[r2SCAN] InCu₄ (#87): mean atomic volume = 13.3 A^3/atom
[PBE] Y₈Si₃I₈ (#166): mean atomic volume = 36.5 A^3/atom
[r2SCAN+D4] P2H9Cl7 (P1): mean atomic volume = 18.6 A^3/atom
[r2SCAN] MnCu₂Ba₂O₂Se₂ (#139): mean atomic volume = 18.7 A^3/atom
[PBE] hexagonal Pt₃U: mean atomic volume = 18.0 A^3/atom; vs measured: volume 17.62 Å³/atom (diffraction)
[PBE] WLu₆O₁₂ (#148): mean atomic volume = 13.1 A^3/atom
[PBE] Cu₄Dy₃Ge₄ (#71): mean atomic volume = 17.8 A^3/atom; vs measured: volume 17.48 Å³/atom (diffraction)
[r2SCAN+rVV10] C17F4 (P3m1): mean atomic volume = 10.9 A^3/atom